formula	symmetry	theory	remark	highest phonon wavenumber at q = 0 (without LO–TO splitting) [1/cm]	experiment
Cu5Al	P2/m, #10	MACE-MPA-0 (machine-learned potential)	without LO-TO splitting	290	-
Mg3Sn	P63/mmc	DFT (PBE)	without LO-TO splitting	255	-
CrFeTe2	P-3m1, #164	SevenNet-0 (machine-learned potential)	without LO-TO splitting	172	-
Ga3PAsSb	Imm2	MACE-MPA-0 (machine-learned potential)	without LO-TO splitting	321	-
magnesium metasilicate	C2/m, #12	MACE-MPA-0 (machine-learned potential)	without LO-TO splitting	951	MgSiO3 (R-3): highest zone-centre phonon 802 cm⁻¹ (powder, 293 K, Raman spectroscopy)
MnFeTe2	P-3m1, #164	PET-OMat-S (machine-learned potential)	without LO-TO splitting	202	-
V2MnCoSb2	R3m, #160	PET-OMat-S (machine-learned potential)	without LO-TO splitting	293	-
CoNi3B2	Fmm2, #42	PET-OMat-S (machine-learned potential)	without LO-TO splitting	493	-
SnGeSb2Te5	Cm, #8	DFT (PBE)	without LO-TO splitting	139	-
SnGeSeTe	Cm, #8	DFT (PBEsol)	without LO-TO splitting	160	-
HfZr2Ti3N6	C2/m, #12	PET-OMAD-S (machine-learned potential)	without LO-TO splitting	638	-
CoCu	P-3m1, #164	MEAM (force field)	without LO-TO splitting	260	-